formula & symmetry & case & observed & method & remark & result \\
\hline
ZnCdIn4O8 & F-43m & - & - & PBE0@PBE & - & theoretical electronic band gap 3.11 eV \\
ordered W0.25Mo0.75N & P-6m2 & neutral N vacancy defect (next to 6 Mo), 32 atoms/cell & - & GGA-PBEsol & - & mean density of states in a window of roughly ±0.4 eV centred on EF 0.411 states/eV per atom \\
ordered Hf0.5Ti0.5N & Pmmn & - & - & GGA-PBE & - & mean density of states in a window of roughly ±0.4 eV centred on EF 0.346 states/eV per atom \\
ordered Mg0.25Zn0.75O & Imm2 & (1 0 0) facet, t_film = 8.6 Å & - & SevenNet-0 (machine-learned potential) & - & surface energy 1.02 J/m² \\
InAl2Sb3 & P3m1 & (11-20) facet, t_film = 6.7 Å & - & GGA-PBEsol & - & CBM depth below vacuum 4.82 eV \\
PbAs2Se2Te2 & R-3m & - & - & rVV10 & - & ΔEf -0.19 eV per atom \\
GeScBiTe4 & I-4m2 & - & - & r²SCAN & - & ΔEf -0.48 eV per atom \\
ordered Ge0.5Si0.5O2 & P-421m & (1 0 0) facet, t_film = 8.6 Å & - & HSE06@PBE & - & CBM depth below vacuum 4.94 eV \\
TaNbO5 & Cm & (0 1 0) facet, t_film = 5.8 Å & - & GGA-PBEsol & - & mean NN distance 1.869 Å; distance between the top and bottom atomic planes of the slab 5.179 Å; minimum nearest-neighbour distance 1.803 Å \\
W3S4Se2 & Cm & sheet, 2 layers & - & r²SCAN+rVV10 & doubtful & ionization potential 5.78 eV \\
TiNbAl6 & C2/m & neutral Al vacancy defect (next to 8 Al, 1 Nb and 3 Ti), 24-atom cell, chemical potentials of the pure elements & - & SevenNet-0 (machine-learned potential) & - & formation energy 1.42 eV \\
delta-NbNi3 & - & - & a = 4.26, b = 5.116, c = 4.565 Å (diffraction, on the paper's own axes) & r²SCAN & - & lattice parameter along the a axis 4.216 Å; length of lattice vector b 5.063 Å; unit-cell parameter c 4.511 Å; density 9.277 g cm⁻³; mean NN distance 2.502 Å; minimum nearest-neighbour distance 2.491 Å \\
Al2PSb & P3m1 & - & - & PBE+D3(BJ) & doubtful: it includes the strain energy of another functional's geometry & ΔEf -0.23 eV per atom \\
Ag & Fm-3m & (111) surface, 21.1 Å film & - & GGA-PBE & - & mean density of states in a window of roughly ±0.2 eV centred on EF 0.285 states/eV per atom \\
MnP-type PdSi & Pnma & - & - & PW91 & - & mean density of states in a window of roughly ±0.2 eV centred on EF 0.277 states/eV per atom \\
ordered Mg0.5Cd0.5Se & Pmn21 & - & - & GGA-PBEsol & - & average volume per atom 27.2 Å³ per atom \\
Pb2CGe & R3m & (11-20) facet, t_film = 6.2 Å & - & GGA-PBE & - & electron work function 3.44 eV \\
In2GaNAs2 & Imm2 & (1 0 0) facet, t_film = 3.8 Å & - & GGA-PBEsol & - & theoretical electronic band gap 1.49 eV \\
Sc2AlN3 & Immm & (0 0 1) facet, t_film = 18.3 Å & - & GGA-PBEsol & - & surface energy 2.85 J/m² \\
In2GaAl2As5 & R3m & (11-20) facet, t_film = 4.1 Å & - & GGA-PBEsol & - & CBM depth below vacuum 3.71 eV \\
tetradymite-type Bi2Te2Se & R-3m & sheet, 2 layers & - & r²SCAN & - & mh* (harmonic average over directions) 0.576 mₑ \\
CsCl-type RuSi & Pm-3m & (110) surface, 8.2 Å film & - & GGA-PBEsol & - & mean NN distance 2.471 Å; distance between the top and bottom atomic planes of the slab 6.212 Å; minimum nearest-neighbour distance 2.424 Å \\
FeCo2NiPd4 & Pm & - & - & MACE-MPA-0 (machine-learned potential) & - & bulk elastic modulus 176 GPa \\
3R-MoSe2 & R3m & sheet, 1 layer & - & PBE+D3(BJ) & - & mean NN distance 2.529 Å; distance between the outermost atomic planes 3.352 Å; lattice parameter along the a axis 3.280 Å \\
Bi4PO4Cl & C2/m & - & - & WC & - & mh* (harmonic average over directions) 0.482 mₑ \\
AlB3N2P2 & Cm & 2D slab, 1L & - & HSE06@PBE & - & theoretical electronic band gap 2.68 eV \\
In2AlSb3 & I-4m2 & - & - & PET-OMAD-S (machine-learned potential) & - & average volume per atom 32.6 Å³ per atom \\
TiSSe & P3m1 & 2D slab, 4-layer stack & - & PBE+D3(BJ) & - & mean density of states in a window of roughly ±0.2 eV centred on EF 0.243 states/eV per atom \\
WMoO6 & P4cc & N substituting for O (next to 1 W), 1 in 24 & - & r²SCAN & - & theoretical widest band gap in the vicinity of the Fermi level 0.615 eV; theoretical HOMO-LUMO gap 0.000 eV \\
GeSi2N4 & Imma & - & - & HSE06 & - & theoretical widest band gap in the vicinity of the Fermi level 3.248 eV; theoretical HOMO-LUMO gap 3.248 eV \\
ordered InTe0.5Se0.5 & Cm & - & - & r²SCAN+D3(BJ) & - & lattice parameter along the a axis 17.58 Å; length of lattice vector b 4.182 Å; unit-cell parameter c 7.190 Å; density 5.510 g cm⁻³; mean NN distance 2.700 Å; conventional unit cell angle β 96.02 deg \\
BiSbTe3 & P2/m & 2D slab, 1L & - & PBE+D3(BJ) & - & mh* (harmonic average over directions) 0.261 mₑ \\